Volume: theory against experiment

RbO2 (I4/mmm). Calculations give 18.79 Å³/atom with PBEsol, 19.16 Å³/atom with r2SCAN, 17.19 Å³/atom with LDA, 20.95 Å³/atom with PBE+D3 and 20.97 Å³/atom with MACE-MPA-0 (machine-learned potential). Experiment gives 21.23 Å³/atom (diffraction).

epsilon-Cu15Si4. Calculations give 11.69 Å³/atom with r2SCAN. Measurements give 11.99 Å³/atom (diffraction).

Heusler LiIrGa2. Calculations give 13.29 Å³/atom with LDA, 13.49 Å³/atom with revTPSS, 14.2 Å³/atom with PBE, 13.61 Å³/atom with PBEsol and 13.69 Å³/atom with r2SCAN. In the lab it is 13.53 Å³/atom (diffraction).

beta-TiPt. Calculations give 15.44 Å³/atom with PET-OMAD-S (machine-learned potential), 15.11 Å³/atom with LDA, 15.46 Å³/atom with PBEsol, 15.83 Å³/atom with r2SCAN and 16.06 Å³/atom with PBE. Experiment gives 16.26 Å³/atom (diffraction).

C14H4S12 (P-1). Calculations give 15.16 Å³/atom with rVV10, 15.04 Å³/atom with r²SCAN+rVV10, 15.14 Å³/atom with r²SCAN+D3(BJ), 15.34 Å³/atom with r²SCAN+D3(BJ)-ATM and 16.14 Å³/atom with HSE06+D3. Measurements give 15.67 Å³/atom (292 K, diffraction).

Sr2SnSe3F2 (Pnma). Calculations give 22.99 Å³/atom with r2SCAN. Experiment gives 22.67 Å³/atom (diffraction).

C4H16N2O10 (P-1). Calculations give 7.79 Å³/atom with r²SCAN+rVV10. Experiment gives 8.25 Å³/atom (150 K, diffraction).

double perovskite Ba2FeMoO6. Calculations give 13.44 Å³/atom with PBE+U, 13.44 Å³/atom with PBE, 13.12 Å³/atom with r2SCAN, 12.95 Å³/atom with PBEsol and 13.47 Å³/atom with r²SCAN+U. Experiment gives 13.13 Å³/atom (diffraction).